formula & space group & case & functional & atomic volume [A^3/atom] & experiment \\
\hline
Ni$_5$Ge$_3$ & C2/c, monoclinic & under 10 GPa & GGA-PBEsol & 11.4 & - \\
Ge$_3$N$_4$ & I$\bar{4}$3d, cubic & - & GGA-PBE & 11.9 & - \\
κ-AlFe$_3$C & Pm$\bar{3}$m, cubic & - & MACE-MPA-0 (machine-learned potential) & 10.5 & - \\
Ru$_2$MoNb & P4/mmm, tetragonal & - & MS2 & 15.1 & - \\
VLa$_3$SrO$_8$ & Cmcm, orthorhombic & - & PBE+U & 16.6 & - \\
NbHfCSn & R3m, rhombohedral & under 1 GPa & GGA-PBEsol & 18.4 & - \\
FeBiO$_3$ & R3c, rhombohedral & under 5 GPa & CHGNet 0.3.0 (machine-learned potential) & 12.1 & FeBiO3 (R3c) at ambient pressure: volume 12.48 Å³/atom (diffraction) \\
Sn$_2$Pb$_2$S$_3$Se & R3m, rhombohedral & - & LDA & 24.4 & - \\
TaSi$_3$C$_4$ & P3m1, trigonal & - & GGA-PBE & 11.5 & - \\
MoHfN$_2$ & P$\bar{3}$m1, trigonal & - & r²SCAN+rVV10 & 10.8 & - \\
SnCu$_2$Ni & P$\bar{6}$m2, hexagonal & - & LDA & 15.0 & SnCu2Ni (Fm-3m): volume 13.26 Å³/atom (diffraction) \\
RuIr & P-6m2 & - & r²SCAN+rVV10 & 13.8 & - \\